Co2Ni9As (space group P4/mmm) was studied in DFT-r2SCAN, where its V/N equals 10.9 Å³/atom.
Zr2I4BrCl (space group Pm) was studied in r2SCAN+D3(BJ), where its shortest I–neighbor distance in the first coordination shell equals 2.876 Å and its largest I–ligand distance in the first coordination shell equals 2.946 Å.
Within rev-vdW-DF2, AlHBrI (space group P3̄m1, No. 164) is found to have an E_f of -0.35 eV atom⁻¹.
Within MN15-L, GaInPAs (space group I-4m2) is found to have a computed band-gap energy of 1.02 eV.
Within SevenNet-0 (machine-learned potential), Ru₂Co₅ (space group C2/m, No. 12) is found to have a G_H of 44.27 GPa, a VRH-averaged elastic modulus E of 124.4 GPa, a ν_H of 0.405, a v_L (polycrystal) of 5.213 km s⁻¹, a speed of sound (shear waves, polycrystal) of 2.086 km s⁻¹ and a Θ_D (elastic) of 310.9 K.
Within PBEsol+SOC, PtHf₃ (space group Pm3̄n, No. 223) is found to have a near-Fermi-level density of states (DOS, window half-width ≈ 0.2 eV) of 1.107 states/eV per atom.
Within HSE06+D3(BJ), C4H6N4O3S2 (space group P-1) (-1% biaxial strain in the (100) plane) is found to have a computed direct band gap of 4.502 eV.
Cr2Ir (space group C2/m) was studied in PET-OMat-S (machine-learned potential), where its G_H equals 103.2 GPa, its VRH-averaged elastic modulus E equals 273.5 GPa, its ν_H equals 0.325, its v_L (polycrystal) equals 5.521 km s⁻¹, its speed of sound (shear waves, polycrystal) equals 2.814 km s⁻¹ and its Θ_D (elastic) equals 403.7 K.
Within DFT-PBEsol, Sr2La2ZnW2O12 (space group R-3m) is found to have a V/N of 12.5 Å³/atom.
Within rVV10, C₈H₆I₂N₂ (space group Pca2₁, No. 29) (remark: without LO-TO splitting) is found to have a highest optical phonon frequency at Γ of 3363 cm-1.
Within MACE-MPA-0 (machine-learned potential), HfSn₂O₄ (space group P4₂/mbc, No. 135) is found to have a frequency of the lowest Γ-point optical mode (negative values denote imaginary frequencies) of 49.24 cm-1.
H-type lanthanum disilicate (+0.8% axial strain in the [010] direction) was studied in MACE-MPA-0 (machine-learned potential), where its V/N equals 13.7 Å³/atom. Experiment gives unstrained La2Si2O7 (P-1) a volume of 13.17 Å³/atom (diffraction).
Within PET-OMat-S (machine-learned potential), RbCrVCl6 (space group P-31c) is found to have a G_H of 8.97 GPa, a VRH-averaged elastic modulus E of 23.31 GPa, a frequency of the highest optical mode at Γ in the computed cell of 315.6 cm-1, a relative energy E_rel (reference: P312 ordering) of -0.086 meV/atom, a ν_H of 0.300 and a v_L (polycrystal) of 3.490 km s⁻¹.
Within GW (G₀W₀@HSE06), tantala (Ta₂O₅) (space group P1̄, No. 2) is found to have a computed direct band gap of 5.762 eV. Measurements on Ta2O5 (Amm2) find a band gap of 4.0 eV (powder, diffuse reflectance).
Within DFT-r2SCAN, Sn₃TiO₈ (space group Immm, No. 71) (+2% equibiaxial strain in (001)) is found to have a computed band-gap energy of 2.21 eV.
Within SevenNet-0 (machine-learned potential), Ti₄Bi₂NaCsO₁₂ (space group Amm2, No. 38) is found to have a V/N of 14.7 Å³/atom.